Relaxed structures from a DFT study of Nb on La's site in La2O3 (Ia-3)

They can include metastable forms and reference structures, such as a clean host or a free molecule. Learned potentials proposed many of the starting structures, and made any amorphous part.

A periodic cell (La31NbO48, charge +2), relaxed in r2SCAN with forces of up to 0.16 eV/Å left:
80
Lattice="0 0 -11.3787 0 11.3787 0 11.3787 0 0" pbc="T T T"
La 5.69 5.691 -11.377
La 8.576 2.446 -11.34
La 2.835 3.162 -11.324
O 10.029 10.071 -10.558
O 4.148 1.472 -10.218
O 7.322 4.198 -10.23
O 1.579 7.234 -10.24
O 10.556 1.347 -10.078
O 1.302 10.556 -10.036
O 1.162 4.153 -9.904
O 6.873 7.3 -9.94
O 4.425 9.799 -9.943
O 7.236 1.142 -9.799
O 4.215 4.516 -9.794
O 9.941 6.954 -9.799
La 5.722 2.855 -8.864
La 0.042 8.58 -8.934
La 8.934 11.334 -8.582
La 3.162 0.057 -8.541
La 2.518 5.733 -8.521
La 8.225 5.713 -8.543
La 0.065 2.828 -8.209
La 5.671 8.552 -8.22
O 9.943 4.506 -7.301
O 4.218 6.879 -7.261
O 7.183 10.235 -7.32
O 1.472 1.156 -7.223
O 4.514 1.589 -7.16
O 6.875 4.117 -7.167
O 1.144 7.32 -7.182
O 10.235 9.796 -7.237
O 9.792 1.435 -6.954
O 1.588 4.221 -6.865
O 7.262 7.165 -6.877
O 4.078 9.94 -6.869
La 2.852 2.518 -5.655
La 8.545 3.158 -5.713
La -0.001 5.691 -5.692
La 5.692 5.692 -5.693
La 2.827 8.223 -5.673
La 8.521 8.861 -5.726
La 5.687 11.377 -5.692
La 11.377 11.375 -5.694
O 7.296 1.44 -4.513
O 4.118 4.216 -4.51
O 9.791 7.161 -4.523
O 1.582 9.943 -4.426
O 10.231 4.057 -4.2
O 4.498 7.259 -4.221
O 6.859 9.79 -4.223
O 9.907 10.218 -4.156
O 4.197 1.149 -4.065
O 1.139 1.577 -4.146
O 7.159 4.5 -4.122
O 1.434 6.871 -4.084
La 5.706 2.833 -3.156
La 11.317 8.543 -3.166
La 8.857 5.658 -2.869
La 2.447 0.041 -2.803
La 3.148 5.667 -2.842
La 8.214 11.316 -2.841
La 11.339 2.802 -2.452
La 5.652 8.517 -2.524
O 1.433 4.426 -1.584
O 7.156 6.857 -1.591
O 4.144 10.235 -1.583
O 10.217 7.221 -1.477
O 6.954 1.581 -1.441
O 4.505 4.087 -1.442
O 10.074 0.817 -1.35
O 0.825 10.033 -1.305
O 4.056 7.176 -1.154
O 7.221 9.905 -1.165
O 9.793 4.144 -1.149
O 1.342 1.3 -0.82
La 8.543 8.212 -0.068
La 5.687 0.003 -0.002
Nb 11.374 0.003 -0.001
La 11.377 5.688 0
La 2.801 8.93 -0.044

A periodic cell (La31NbO48), relaxed in r2SCAN with forces of up to 0.19 eV/Å left:
80
Lattice="0 0 -11.3787 0 11.3787 0 11.3787 0 0" pbc="T T T"
La 8.518 8.195 -11.37
La 2.818 3.115 -11.303
Nb 0.551 0.214 -11.144
O 7.312 4.185 -10.265
O 10.608 1.262 -10.209
O 4.251 1.466 -10.244
O 1.591 7.198 -10.2
O 9.561 9.678 -9.96
O 1.169 4.154 -9.894
O 6.807 7.233 -9.923
O 4.461 9.786 -9.923
O 1.286 10.304 -9.85
O 7.285 1.154 -9.832
O 4.222 4.495 -9.782
O 9.933 6.765 -9.797
La 5.761 2.825 -8.902
La 11.304 8.501 -8.87
La 3.143 0.08 -8.606
La 8.209 5.662 -8.555
La 2.524 5.713 -8.527
La 8.891 11.301 -8.538
La 0.086 2.807 -8.231
La 5.684 8.532 -8.21
O 9.939 4.508 -7.296
O 4.23 6.861 -7.261
O 7.159 10.224 -7.288
O 1.486 1.154 -7.22
O 4.523 1.577 -7.197
O 6.875 4.086 -7.163
O 1.166 7.272 -7.139
O 10.264 9.784 -7.086
O 9.859 1.47 -6.907
O 1.576 4.193 -6.878
O 7.283 7.146 -6.857
O 4.069 9.916 -6.868
La 0.011 0.003 -5.671
La 2.873 2.509 -5.689
La 8.553 3.159 -5.709
La 5.701 5.679 -5.695
La 11.376 5.707 -5.703
La 2.84 8.216 -5.668
La 8.534 8.85 -5.686
La 5.665 11.358 -5.708
O 7.26 1.444 -4.575
O 4.115 4.219 -4.529
O 9.829 7.195 -4.488
O 1.603 9.924 -4.413
O 10.216 4.148 -4.259
O 6.828 9.759 -4.261
O 1.201 1.594 -4.206
O 4.519 7.255 -4.234
O 4.228 1.158 -4.096
O 7.169 4.522 -4.12
O 1.437 6.874 -4.06
O 9.929 10.197 -4.102
La 5.706 2.84 -3.175
La 11.355 8.572 -3.106
La 8.214 11.371 -2.873
La 2.509 0.033 -2.819
La 3.162 5.661 -2.833
La 8.857 5.7 -2.845
La 11.343 2.887 -2.568
La 5.675 8.523 -2.529
O 9.748 1.411 -1.887
O 7.12 6.82 -1.618
O 4.218 10.213 -1.583
O 4.514 4.068 -1.465
O 1.491 4.495 -1.55
O 10.243 7.291 -1.456
O 6.84 1.577 -1.446
O 4.072 7.145 -1.157
O 7.271 9.886 -1.182
O 1.147 10.118 -1.188
O 1.407 1.424 -1.075
O 9.795 4.268 -1.147
La 8.607 2.438 -0.096
La 5.691 5.639 -0.018
La 0.018 5.688 -0.01
La 2.852 8.854 -0.006
La 5.748 11.348 -0.002

A periodic cell (La31NbO48, atomic moments summing to 1.6 μB), relaxed in r2SCAN with forces of up to 0.17 eV/Å left:
80
Lattice="0 0 -11.3787 0 11.3787 0 11.3787 0 0" pbc="T T T"
Nb 0.017 0.013 -11.364
La 0.005 5.681 -11.377
La 5.698 11.374 -11.377
La 8.602 2.449 -11.342
La 2.823 3.134 -11.348
O 9.937 10.023 -10.403
O 4.143 1.465 -10.217
O 7.307 4.217 -10.224
O 1.59 7.189 -10.233
O 10.324 1.504 -9.963
O 1.379 10.384 -9.96
O 1.169 4.137 -9.909
O 6.871 7.298 -9.933
O 4.488 9.808 -9.916
O 7.19 1.15 -9.791
O 4.226 4.515 -9.796
O 9.939 6.91 -9.797
La 5.719 2.85 -8.861
La 0.044 8.59 -8.937
La 3.145 0.031 -8.565
La 8.943 11.364 -8.595
La 2.521 5.705 -8.531
La 8.224 5.697 -8.548
La 0.026 2.812 -8.242
La 5.675 8.539 -8.214
O 9.942 4.518 -7.3
O 4.228 6.855 -7.268
O 7.165 10.216 -7.305
O 1.472 1.16 -7.239
O 4.522 1.584 -7.161
O 6.864 4.112 -7.156
O 1.167 7.3 -7.17
O 10.246 9.789 -7.203
O 9.813 1.449 -6.888
O 7.284 7.156 -6.868
O 4.083 9.934 -6.863
O 1.605 4.226 -6.849
La 5.702 0.001 -5.688
La 2.857 2.509 -5.664
La 8.55 3.158 -5.713
La 0.008 5.69 -5.688
La 5.698 5.69 -5.69
La 2.84 8.213 -5.677
La 8.54 8.866 -5.711
La 0.008 11.372 -5.691
O 7.313 1.444 -4.512
O 4.119 4.221 -4.519
O 9.789 7.149 -4.533
O 1.591 9.922 -4.483
O 1.152 1.577 -4.173
O 10.225 4.068 -4.221
O 4.521 7.266 -4.223
O 6.871 9.789 -4.221
O 4.231 1.156 -4.08
O 7.166 4.516 -4.114
O 1.456 6.856 -4.078
O 9.925 10.219 -4.137
La 5.714 2.83 -3.163
La 11.362 8.559 -3.138
La 8.877 5.667 -2.856
La 2.46 0.008 -2.781
La 3.17 5.663 -2.837
La 8.252 11.342 -2.81
La 5.682 8.526 -2.52
La 11.358 2.776 -2.443
O 1.456 4.457 -1.578
O 7.169 6.859 -1.589
O 4.213 10.224 -1.586
O 6.914 1.573 -1.451
O 10.231 7.227 -1.47
O 10.016 0.979 -1.414
O 4.519 4.072 -1.448
O 1.095 9.867 -1.415
O 9.807 4.18 -1.154
O 4.088 7.149 -1.168
O 7.256 9.907 -1.16
O 1.45 1.349 -0.973
La 5.701 5.683 -0.004
La 8.579 8.235 -0.033
La 2.811 8.916 -0.035

A periodic cell (La31NbO48, charge -1, atomic moments summing to 0.4 μB), relaxed in r2SCAN with forces of up to 0.10 eV/Å left:
80
Lattice="0 0 -11.3787 0 11.3787 0 11.3787 0 0" pbc="T T T"
La 8.523 8.197 -11.361
La 2.86 8.834 -11.377
La 2.825 3.118 -11.297
La 11.338 5.616 -11.324
Nb 0.567 0.184 -11.164
O 7.207 4.18 -10.323
O 10.61 1.186 -10.234
O 4.255 1.463 -10.246
O 1.59 7.189 -10.188
O 1.242 4.145 -9.874
O 6.816 7.227 -9.928
O 9.547 9.686 -9.947
O 4.468 9.77 -9.92
O 1.296 10.281 -9.851
O 7.279 1.137 -9.828
O 4.227 4.503 -9.776
O 9.928 6.812 -9.783
La 5.758 2.821 -8.91
La 11.306 8.503 -8.863
La 3.145 0.079 -8.611
La 8.261 5.581 -8.607
La 2.537 5.711 -8.527
La 8.899 11.319 -8.535
La 0.037 2.868 -8.251
La 5.712 8.514 -8.213
O 4.245 6.865 -7.26
O 7.168 10.223 -7.286
O 1.486 1.141 -7.236
O 4.519 1.577 -7.196
O 6.879 4.076 -7.17
O 9.943 4.571 -7.188
O 1.182 7.291 -7.127
O 10.275 9.797 -7.081
O 9.864 1.486 -6.883
O 1.58 4.224 -6.864
O 7.305 7.14 -6.852
O 4.087 9.919 -6.86
La 0.017 0.017 -5.676
La 2.86 2.518 -5.711
La 8.566 3.176 -5.698
La 0.008 5.718 -5.678
La 5.717 5.682 -5.707
La 2.854 8.226 -5.669
La 8.55 8.853 -5.686
La 5.682 11.37 -5.715
O 7.265 1.454 -4.569
O 4.108 4.224 -4.542
O 9.843 7.216 -4.473
O 1.618 9.931 -4.41
O 6.834 9.765 -4.266
O 1.21 1.597 -4.212
O 10.224 4.155 -4.242
O 4.527 7.256 -4.237
O 4.23 1.159 -4.106
O 7.165 4.529 -4.12
O 9.939 10.21 -4.092
O 1.453 6.897 -4.039
La 5.705 2.841 -3.171
La 11.356 8.576 -3.094
La 8.222 0.014 -2.855
La 2.524 0.04 -2.823
La 3.153 5.654 -2.831
La 8.861 5.714 -2.846
La 11.341 2.884 -2.568
La 5.688 8.523 -2.537
O 9.758 1.411 -1.876
O 7.118 6.831 -1.619
O 4.225 10.208 -1.593
O 6.811 1.564 -1.457
O 4.501 4.069 -1.473
O 1.48 4.487 -1.536
O 10.243 7.292 -1.442
O 9.777 4.273 -1.209
O 4.062 7.153 -1.18
O 7.279 9.888 -1.183
O 1.167 10.101 -1.194
O 1.417 1.421 -1.089
La 8.654 2.482 -0.036
La 5.675 5.649 -0.018
La 5.763 11.358 -0.005

A periodic cell (La31NbO48, charge -1, atomic moments summing to 1.6 μB), relaxed in r2SCAN with forces of up to 0.11 eV/Å left:
80
Lattice="0 0 -11.3787 0 11.3787 0 11.3787 0 0" pbc="T T T"
La 5.722 5.698 -11.371
Nb 0.01 11.371 -11.375
La 8.608 2.463 -11.336
O 9.988 10.059 -10.42
O 7.342 4.218 -10.194
O 1.624 7.209 -10.156
O 4.148 1.471 -10.14
O 10.425 1.398 -10.023
O 1.323 10.427 -9.991
O 1.185 4.143 -9.925
O 6.904 7.306 -9.915
O 4.451 9.8 -9.942
O 7.214 1.166 -9.796
O 4.262 4.51 -9.784
O 9.956 6.955 -9.803
La 0.049 8.581 -8.917
La 5.732 2.848 -8.847
La 3.156 0.022 -8.568
La 8.928 11.35 -8.585
La 2.537 5.688 -8.538
La 8.251 5.711 -8.54
La 0.055 2.818 -8.258
La 5.682 8.545 -8.234
O 9.941 4.499 -7.306
O 4.243 6.852 -7.266
O 7.187 10.206 -7.31
O 1.469 1.143 -7.243
O 4.536 1.58 -7.157
O 1.162 7.296 -7.171
O 10.248 9.794 -7.196
O 6.875 4.117 -7.141
O 9.802 1.442 -6.917
O 1.591 4.202 -6.878
O 4.102 9.922 -6.882
O 7.285 7.152 -6.848
La 2.86 2.504 -5.669
La 8.537 3.15 -5.689
La 0.013 5.676 -5.7
La 5.687 5.673 -5.661
La 2.845 8.208 -5.677
La 8.557 8.855 -5.698
La 0.026 11.364 -5.661
La 5.703 11.372 -5.696
O 7.3 1.433 -4.512
O 4.097 4.208 -4.514
O 9.813 7.14 -4.519
O 1.608 9.917 -4.461
O 4.215 1.114 -4.168
O 1.155 1.579 -4.165
O 10.218 4.057 -4.219
O 1.464 6.827 -4.184
O 4.523 7.27 -4.21
O 6.891 9.783 -4.23
O 7.153 4.515 -4.1
O 9.936 10.225 -4.128
La 5.638 2.798 -3.11
La 0.04 8.509 -3.108
La 3.139 5.737 -2.778
La 8.864 5.659 -2.845
La 8.254 11.338 -2.815
La 2.51 0.085 -2.742
La 5.687 8.521 -2.509
La 11.35 2.781 -2.437
O 1.479 4.385 -1.606
O 7.188 6.868 -1.578
O 4.16 10.156 -1.62
O 6.995 1.607 -1.457
O 10.162 7.254 -1.475
O 10.036 0.942 -1.377
O 4.56 4.187 -1.444
O 0.906 10.059 -1.326
O 9.82 4.184 -1.164
O 7.236 9.931 -1.174
O 4.187 7.178 -1.102
O 1.34 1.354 -0.884
La 5.621 0.055 -0.068
La 0.092 5.744 -0.067
La 2.767 8.862 -0.086
La 2.888 3.103 -0.013
La 8.564 8.252 -0.042

A periodic cell (La31NbO48, charge +1, atomic moments summing to 0.8 μB), relaxed in r2SCAN with forces of up to 0.14 eV/Å left:
80
Lattice="0 0 -11.3787 0 11.3787 0 11.3787 0 0" pbc="T T T"
La 5.688 0.003 -11.376
La 8.585 2.448 -11.346
La 2.816 3.15 -11.341
O 9.989 10.05 -10.44
O 4.137 1.47 -10.222
O 7.307 4.214 -10.219
O 1.579 7.214 -10.232
O 10.429 1.39 -10.046
O 1.321 10.449 -10.002
O 1.156 4.144 -9.912
O 6.863 7.3 -9.938
O 4.44 9.802 -9.934
O 7.204 1.151 -9.796
O 4.214 4.517 -9.797
O 9.931 6.932 -9.801
La 5.712 2.857 -8.864
La 0.029 8.592 -8.935
La 3.143 0.046 -8.559
La 8.931 11.343 -8.594
La 2.514 5.72 -8.528
La 8.214 5.714 -8.543
La 0.035 2.819 -8.233
La 5.669 8.546 -8.219
O 9.933 4.514 -7.302
O 4.216 6.869 -7.266
O 7.161 10.225 -7.305
O 1.461 1.158 -7.239
O 4.51 1.585 -7.165
O 6.864 4.115 -7.162
O 1.155 7.31 -7.17
O 10.228 9.799 -7.209
O 9.792 1.447 -6.931
O 1.581 4.223 -6.865
O 7.26 7.162 -6.865
O 4.072 9.938 -6.871
La 5.681 0.001 -5.689
La 11.371 0.004 -5.69
La 2.848 2.517 -5.668
La 8.543 3.166 -5.708
La 5.684 5.689 -5.693
La 11.372 5.693 -5.691
La 2.832 8.219 -5.67
La 8.521 8.865 -5.72
O 7.296 1.445 -4.515
O 4.106 4.221 -4.513
O 9.789 7.166 -4.511
O 1.575 9.936 -4.453
O 1.145 1.585 -4.172
O 10.217 4.078 -4.211
O 4.51 7.265 -4.221
O 6.864 9.799 -4.217
O 4.207 1.165 -4.071
O 7.155 4.518 -4.118
O 1.439 6.867 -4.082
O 9.909 10.22 -4.141
La 5.709 2.84 -3.163
La 11.339 8.559 -3.149
La 8.856 5.662 -2.852
La 2.445 0.035 -2.792
La 3.157 5.675 -2.833
La 8.229 11.341 -2.823
La 5.654 8.531 -2.518
La 11.337 2.79 -2.447
O 1.439 4.449 -1.583
O 7.156 6.87 -1.585
O 4.168 10.237 -1.58
O 10.216 7.241 -1.468
O 10.051 0.933 -1.378
O 6.926 1.577 -1.449
O 4.505 4.08 -1.447
O 0.933 10.001 -1.33
O 4.069 7.171 -1.157
O 7.234 9.914 -1.162
O 9.795 4.173 -1.146
O 1.382 1.336 -0.947
Nb 11.376 -0.001 -0.004
La 0.001 5.694 -0.002
La 5.687 5.688 -0.004
La 8.554 8.236 -0.039
La 2.785 8.934 -0.041

A periodic cell (La31NbO48, charge +2), relaxed in r2SCAN with forces of up to 0.13 eV/Å left:
80
Lattice="0 0 -11.3787 0 11.3787 0 11.3787 0 0" pbc="T T T"
La 5.692 0.013 -11.361
La 0.034 0.072 -11.368
La 2.8 3.178 -11.368
La 8.543 8.234 -11.365
La 2.889 8.909 -11.336
O 7.253 4.231 -10.21
O 1.594 7.22 -10.185
O 9.896 9.947 -10.207
O 3.813 1.26 -9.911
O 10.214 1.606 -9.914
O 1.143 4.132 -9.928
O 6.808 7.321 -9.916
O 7.131 1.176 -9.796
O 4.207 4.468 -9.789
O 9.915 6.887 -9.763
O 4.468 9.983 -9.799
O 1.763 10.442 -9.531
La 5.669 2.821 -8.836
La 0.018 8.538 -8.842
Nb 3.173 0.002 -8.537
La 2.519 5.69 -8.535
La 8.193 5.689 -8.533
La 8.877 11.377 -8.539
La 0.024 2.84 -8.231
La 5.672 8.555 -8.239
O 1.763 0.936 -7.54
O 4.469 1.393 -7.274
O 9.918 4.489 -7.31
O 4.207 6.912 -7.282
O 7.129 10.204 -7.279
O 6.806 4.053 -7.159
O 10.213 9.775 -7.16
O 3.81 10.119 -7.164
O 1.14 7.248 -7.143
O 9.894 1.434 -6.869
O 1.592 4.163 -6.884
O 7.252 7.148 -6.862
La 2.894 2.473 -5.741
La 8.543 3.15 -5.708
La 5.678 5.696 -5.695
La 11.371 5.66 -5.685
La 2.797 8.203 -5.704
La 8.53 8.843 -5.69
La 0.027 11.306 -5.7
La 5.694 11.367 -5.711
O 7.248 1.427 -4.582
O 4.085 4.203 -4.555
O 9.809 7.15 -4.52
O 1.607 9.9 -4.499
O 1.188 1.567 -4.32
O 4.233 1.139 -4.159
O 10.199 4.089 -4.239
O 4.502 7.295 -4.24
O 6.845 9.796 -4.226
O 7.144 4.513 -4.126
O 1.471 6.855 -4.133
O 9.95 10.23 -4.126
La 5.676 2.846 -3.191
La 0.006 8.524 -3.147
La 2.533 -0.001 -2.844
La 8.207 0.001 -2.847
La 3.166 5.691 -2.842
La 8.842 5.691 -2.85
La 0.005 2.849 -2.55
La 5.679 8.534 -2.505
O 9.951 1.146 -1.565
O 1.469 4.519 -1.562
O 7.145 6.866 -1.565
O 6.843 1.585 -1.47
O 4.502 4.084 -1.455
O 10.198 7.289 -1.454
O 4.235 10.239 -1.536
O 1.182 9.809 -1.376
O 1.607 1.481 -1.194
O 9.812 4.231 -1.175
O 4.088 7.181 -1.137
O 7.248 9.955 -1.113
La 8.529 2.536 -0.007
La 0 5.721 -0.008
La 5.674 5.68 -0.001

A periodic cell (La31NbO48), relaxed in r2SCAN with forces of up to 0.14 eV/Å left:
80
Lattice="0 0 -11.3787 0 11.3787 0 11.3787 0 0" pbc="T T T"
La 5.657 5.705 -11.363
La 2.936 8.902 -11.371
La 5.719 11.311 -11.363
La 2.749 3.173 -11.32
La 8.514 8.233 -11.337
O 3.977 1.313 -10.184
O 7.213 4.196 -10.214
O 1.599 7.277 -10.194
O 9.906 9.953 -10.207
O 4.813 9.521 -10.148
O 10.169 1.636 -9.939
O 1.066 4.251 -9.93
O 6.909 7.196 -9.894
O 7.13 1.168 -9.798
O 4.187 4.486 -9.791
O 9.946 6.911 -9.731
O 1.779 10.604 -9.633
La 5.666 2.825 -8.892
Nb 2.79 0.614 -8.76
La 0.034 8.566 -8.843
La 8.875 0.015 -8.549
La 2.487 5.707 -8.525
La 8.201 5.676 -8.539
La 0.02 2.852 -8.27
La 5.653 8.543 -8.185
O 1.487 1.056 -7.367
O 4.164 1.438 -7.45
O 9.899 4.521 -7.273
O 4.199 6.782 -7.281
O 7.186 10.229 -7.315
O 6.777 4.003 -7.159
O 1.113 7.263 -7.158
O 10.222 9.787 -7.158
O 9.822 1.449 -6.863
O 1.559 4.206 -6.853
O 7.282 7.112 -6.846
O 4.392 9.637 -6.474
La 5.669 11.342 -5.76
La 2.825 2.513 -5.699
La 8.534 3.154 -5.699
La 5.673 5.672 -5.69
La 11.352 5.689 -5.688
La 2.848 8.18 -5.66
La 8.52 8.852 -5.701
La 11.364 11.338 -5.684
O 4.08 4.185 -4.55
O 7.282 1.464 -4.53
O 9.783 7.168 -4.513
O 1.564 9.908 -4.499
O 1.143 1.602 -4.288
O 4.216 1.173 -4.188
O 10.187 4.117 -4.227
O 4.531 7.195 -4.191
O 6.866 9.822 -4.244
O 7.135 4.514 -4.101
O 1.431 6.83 -4.054
O 9.926 10.224 -4.124
La 5.673 2.822 -3.172
La 11.374 8.545 -3.142
La 2.526 0.007 -2.871
La 8.207 0.008 -2.858
La 3.169 5.662 -2.829
La 8.826 5.711 -2.844
La 5.689 8.531 -2.552
La 11.368 2.882 -2.537
O 9.943 1.189 -1.583
O 1.438 4.538 -1.55
O 7.128 6.868 -1.562
O 4.243 10.243 -1.637
O 6.854 1.569 -1.475
O 4.512 4.085 -1.447
O 10.162 7.326 -1.448
O 1.17 9.845 -1.41
O 1.591 1.505 -1.238
O 9.78 4.269 -1.163
O 4.071 7.169 -1.17
O 7.298 9.921 -1.172
La 0.043 0.107 -0.005
La 8.507 2.538 -0.025
La 11.371 5.774 -0.019

A periodic cell (La31NbO48, charge -2), relaxed in r2SCAN with forces of up to 0.14 eV/Å left:
80
Lattice="0 0 -11.3787 0 11.3787 0 11.3787 0 0" pbc="T T T"
La 5.716 11.314 -11.353
La 0.134 0.162 -11.294
La 8.522 8.256 -11.327
La 2.918 8.924 -11.348
La 2.703 3.139 -11.237
O 4.013 1.28 -10.245
O 7.207 4.207 -10.225
O 1.608 7.253 -10.199
O 9.878 9.969 -10.188
O 4.835 9.5 -10.146
O 10.114 1.649 -9.921
O 1 4.276 -9.916
O 6.917 7.203 -9.895
O 7.102 1.18 -9.775
O 4.2 4.6 -9.847
O 9.945 6.931 -9.744
O 1.705 10.464 -9.7
La 5.576 2.828 -8.874
La 0.079 8.625 -8.857
Nb 2.756 0.677 -8.807
La 8.205 5.664 -8.558
La 8.862 0.03 -8.545
La 2.477 5.668 -8.511
La 0.109 2.797 -8.29
La 5.654 8.524 -8.184
O 4.328 1.351 -7.374
O 1.492 0.928 -7.314
O 9.876 4.534 -7.269
O 4.195 6.758 -7.272
O 7.187 10.205 -7.328
O 6.767 4.008 -7.162
O 1.127 7.288 -7.156
O 10.221 9.793 -7.151
O 9.823 1.445 -6.846
O 1.504 4.254 -6.751
O 7.285 7.103 -6.842
O 4.39 9.611 -6.477
La 2.848 2.495 -5.797
La 5.66 11.351 -5.789
La 8.545 3.156 -5.712
La 5.673 5.661 -5.688
La 11.325 5.706 -5.705
La 8.524 8.858 -5.703
La 11.367 11.35 -5.674
La 2.844 8.166 -5.65
O 4.089 4.172 -4.574
O 7.297 1.462 -4.537
O 9.76 7.181 -4.495
O 1.57 9.9 -4.501
O 1.154 1.614 -4.305
O 4.224 1.162 -4.2
O 10.177 4.128 -4.229
O 4.533 7.184 -4.187
O 6.885 9.793 -4.233
O 7.137 4.521 -4.098
O 9.925 10.217 -4.108
O 1.423 6.834 -4.04
La 5.668 2.812 -3.185
La 0.001 8.563 -3.122
La 2.526 0.025 -2.882
La 8.221 0.014 -2.852
La 3.163 5.634 -2.821
La 8.826 5.716 -2.835
La 11.374 2.881 -2.545
La 5.681 8.541 -2.542
O 9.93 1.233 -1.605
O 7.135 6.888 -1.581
O 4.249 10.256 -1.644
O 6.848 1.566 -1.476
O 4.531 4.077 -1.474
O 1.428 4.547 -1.538
O 10.162 7.341 -1.443
O 1.193 9.846 -1.43
O 1.605 1.523 -1.296
O 9.768 4.285 -1.159
O 4.06 7.162 -1.193
O 7.307 9.928 -1.175
La 8.501 2.542 -0.012
La 5.65 5.702 -0.002
La 11.371 5.784 -0.011

A periodic cell (La31NbO48, charge -2, atomic moments summing to 1 μB), relaxed in r2SCAN:
80
Lattice="0 0 -11.3787 0 11.3787 0 11.3787 0 0" pbc="T T T"
La 8.486 2.546 -11.373
La 5.65 5.713 -11.368
La 11.375 5.771 -11.375
La 2.927 8.919 -11.356
La 0.099 0.139 -11.331
La 2.73 3.155 -11.294
La 8.523 8.245 -11.338
La 5.713 11.326 -11.346
O 3.99 1.289 -10.233
O 7.204 4.223 -10.223
O 1.608 7.26 -10.214
O 9.896 9.963 -10.206
O 4.812 9.53 -10.136
O 10.138 1.644 -9.926
O 1.04 4.247 -9.917
O 4.177 4.545 -9.879
O 6.919 7.218 -9.899
O 7.116 1.163 -9.771
O 9.955 6.929 -9.743
O 1.706 10.494 -9.686
Nb 2.772 0.621 -8.798
La 5.568 2.88 -8.818
La 0.083 8.59 -8.849
La 8.87 0.021 -8.546
La 2.527 5.634 -8.47
La 8.214 5.672 -8.543
La 0.053 2.821 -8.27
La 5.654 8.544 -8.176
O 4.263 1.313 -7.427
O 1.484 0.971 -7.346
O 9.91 4.536 -7.275
O 4.178 6.868 -7.305
O 7.202 10.214 -7.316
O 6.906 4.003 -7.187
O 10.225 9.776 -7.153
O 1.125 7.266 -7.147
O 9.826 1.443 -6.854
O 7.269 7.101 -6.857
O 1.469 4.203 -6.791
O 4.401 9.646 -6.449
La 2.89 2.544 -5.8
La 5.589 5.572 -5.775
La 5.678 11.364 -5.784
La 8.552 3.159 -5.7
La 11.34 5.699 -5.694
La 2.854 8.188 -5.655
La 8.511 8.843 -5.703
La 11.375 11.351 -5.679
O 7.301 1.465 -4.523
O 4.053 4.167 -4.457
O 9.765 7.177 -4.501
O 1.565 9.909 -4.496
O 1.134 1.607 -4.292
O 4.239 1.173 -4.202
O 10.182 4.135 -4.214
O 4.516 7.176 -4.206
O 6.884 9.809 -4.234
O 7.121 4.504 -4.114
O 9.923 10.221 -4.113
O 1.42 6.845 -4.041
La 5.667 2.826 -3.162
La 11.372 8.558 -3.13
La 2.532 0.035 -2.895
La 8.214 0.009 -2.849
La 3.164 5.653 -2.819
La 8.811 5.713 -2.848
La 5.682 8.531 -2.566
La 11.37 2.881 -2.542
O 4.247 10.252 -1.653
O 9.937 1.209 -1.586
O 7.131 6.881 -1.578
O 6.855 1.569 -1.464
O 1.426 4.54 -1.538
O 4.527 4.083 -1.444
O 10.167 7.328 -1.446
O 1.176 9.854 -1.424
O 1.6 1.514 -1.277
O 9.756 4.278 -1.158
O 4.075 7.182 -1.186
O 7.303 9.924 -1.172

A periodic cell (La31NbO48, charge -1, atomic moments summing to 0.7 μB), relaxed in r2SCAN with forces of up to 0.15 eV/Å left:
80
Lattice="0 0 -11.3787 0 11.3787 0 11.3787 0 0" pbc="T T T"
La 5.645 5.711 -11.36
La 2.919 8.924 -11.356
La 5.711 11.314 -11.361
La 0.102 0.142 -11.325
La 2.726 3.157 -11.295
La 8.513 8.246 -11.335
O 4.005 1.293 -10.213
O 7.211 4.21 -10.225
O 1.597 7.261 -10.205
O 9.883 9.967 -10.205
O 4.818 9.516 -10.144
O 10.138 1.651 -9.924
O 1.04 4.26 -9.923
O 6.907 7.204 -9.892
O 7.118 1.175 -9.791
O 4.178 4.513 -9.802
O 9.939 6.923 -9.745
O 1.696 10.481 -9.686
La 5.633 2.826 -8.882
La 0.056 8.61 -8.858
Nb 2.761 0.628 -8.798
La 8.866 0.023 -8.55
La 2.473 5.707 -8.529
La 8.198 5.677 -8.548
La 0.049 2.827 -8.275
La 5.651 8.541 -8.184
O 4.249 1.471 -7.395
O 1.485 0.984 -7.331
O 9.894 4.529 -7.274
O 4.19 6.782 -7.282
O 7.178 10.227 -7.325
O 6.786 4.01 -7.159
O 1.12 7.28 -7.158
O 10.215 9.794 -7.159
O 9.817 1.451 -6.855
O 1.547 4.224 -6.836
O 7.278 7.112 -6.84
O 4.377 9.648 -6.49
La 5.658 11.361 -5.783
La 2.832 2.506 -5.735
La 8.541 3.16 -5.7
La 5.665 5.667 -5.698
La 11.341 5.698 -5.699
La 2.847 8.18 -5.655
La 8.514 8.862 -5.706
La 11.361 11.345 -5.68
O 4.08 4.184 -4.551
O 7.282 1.471 -4.538
O 9.77 7.175 -4.512
O 1.561 9.902 -4.503
O 1.141 1.606 -4.294
O 4.217 1.175 -4.192
O 10.186 4.128 -4.228
O 4.532 7.192 -4.191
O 6.867 9.813 -4.242
O 7.13 4.526 -4.103
O 1.423 6.832 -4.053
O 9.919 10.219 -4.117
La 5.671 2.823 -3.176
La 11.371 8.555 -3.133
La 2.52 0.014 -2.879
La 8.209 0.014 -2.86
La 3.16 5.657 -2.822
La 8.822 5.717 -2.842
La 11.365 2.879 -2.539
La 5.679 8.542 -2.544
O 9.934 1.211 -1.593
O 7.121 6.873 -1.568
O 4.24 10.253 -1.642
O 6.848 1.571 -1.476
O 4.518 4.086 -1.451
O 1.429 4.544 -1.548
O 10.158 7.331 -1.448
O 1.174 9.851 -1.423
O 1.603 1.517 -1.275
O 9.768 4.278 -1.165
O 4.063 7.166 -1.178
O 7.3 9.926 -1.18
La 8.505 2.542 -0.022
La 11.364 5.773 -0.012
